Computed values

At the r²SCAN level, Pb3ZnSnGe4O14 (C2) shows a ΔHf of -1.67 eV per atom.

At the r2SCAN+D4 level, PtTeS (P3m1) shows a ΔHf of -0.39 eV per atom.

According to r²SCAN, ZnIn2Ga2O7 (P6_3mc) has a ΔHf of -1.92 eV per atom.

At the r2SCAN+rVV10 level, Cs2TiO3 (Cmcm) shows a ΔHf of -2.65 eV per atom.

According to r²SCAN, TbNiZn (P-62m) has a ΔHf of -0.45 eV per atom.

At the r²SCAN level, Zr3Ga2 (P4/mbm) shows a ΔHf of -0.62 eV per atom.

According to HSE06, ScZrN2 (R-3m) has a ΔHf of -1.99 eV per atom.

At the r2SCAN+rVV10 level, MgAl2Cl8 (C2/c) shows a ΔHf of -1.94 eV per atom.

At the PBEsol level, LaRhBi (Pnma) shows a ΔHf of -0.77 eV per atom.

According to r²SCAN, PrPt3P (P4/nmm) has a ΔHf of -1.10 eV per atom.

According to r²SCAN, LaCu2P2 (I4/mmm) has a ΔHf of -0.84 eV per atom.

At the r²SCAN level, Sc3IrGa3Ge2 (Pm) shows a ΔHf of -0.79 eV per atom.

At the r²SCAN level, B2 YZn (Pm-3m) shows a ΔHf of -0.39 eV per atom. Measurements on it find a formation enthalpy of -89.79 kJ/mol (powder, 298 K, zinc vapour pressure by dew point).

At the r2SCAN+rVV10 level, Cs2Pt3Ge4 (Ibam) shows a ΔHf of -0.42 eV per atom.

At the r²SCAN level, MnAu4 (I4/m) shows a ΔHf of -0.20 eV per atom.

At the r²SCAN level, MgCuGa (Imma) shows a ΔHf of -0.21 eV per atom.

According to r²SCAN, Li4In2O5 (Cmmm) has a ΔHf of -1.91 eV per atom.

According to r2SCAN+rVV10, TiB (Cmcm) (no spin) has a ΔHf of -0.90 eV per atom. As measured, TiB (Pnma) has a formation enthalpy of -160 kJ/mol (298 K).

At the r²SCAN level, LaAlSi (I4_1md) shows a ΔHf of -0.74 eV per atom.

At the PBE level, CsCl-type HfRu shows a ΔHf of -0.77 eV per atom. Experimentally, HfRu (Pm-3m) has a formation enthalpy of -183.6 kJ/mol, or -0.9514 eV/atom (calorimetry).

According to r²SCAN, AcCuGe (P63/mmc) has a ΔHf of -0.68 eV per atom.

According to PBE, MoAlB (Cmcm) has a ΔHf of -0.06 eV per atom. In experiments on it, the formation enthalpy is -132 kJ/mol (layered orthorhombic MoAlB, ceramic, 298 K, thermal analysis and calorimetry with literature data for MoB and Al).

At the r²SCAN level, GaHf11N12 (Amm2) shows a ΔHf of -1.75 eV per atom.

At the PBE level, trigonal SrGe2 shows a ΔHf of -0.50 eV per atom.